ordered Mg$_{0.5}$Zn$_{0.5}$F$_{2}$ (Cmmm, no. 65); r²SCAN; compression modulus: 111 GPa
Ti$_{2}$WC$_{2}$N (P6$_{3}$/mmc, no. 194); r²SCAN; compression modulus: 318 GPa
ε-Hf$_{3}$N$_{2}$; r²SCAN; compression modulus: 223 GPa
YIF$_{2}$ (P$\bar{3}$m1, no. 164); r2SCAN+rVV10; compression modulus: 65 GPa
Y$_{3}$RhSb$_{3}$ (P3m1, no. 156); GGA-PBEsol; compression modulus: 77 GPa
KAlSe$_{2}$ (I4/mcm, no. 140); r²SCAN; compression modulus: 28 GPa
Ni$_{2}$V$_{4}$MoO$_{15}$ (P$\bar{1}$, no. 2); r2SCAN+U+rVV10; compression modulus: 83 GPa
FeRu$_{2}$Bi (Fm$\bar{3}$m, no. 225); r²SCAN; compression modulus: 187 GPa
yttrium oxytungstate (P2$_{1}$2$_{1}$2$_{1}$, no. 19); r2SCAN+rVV10; compression modulus: 152 GPa
delafossite CuAlO2 (R-3m); r2SCAN+U; compression modulus: 185 GPa [lab value: bulk modulus 200 GPa (high-pressure X-ray diffraction)]
Y$_{5}$Ni$_{2}$Au$_{3}$Pb$_{5}$ (Imm2, no. 44); r²SCAN; compression modulus: 80 GPa
InZr$_{2}$N$_{2}$ (R3m, no. 160); r²SCAN; compression modulus: 136 GPa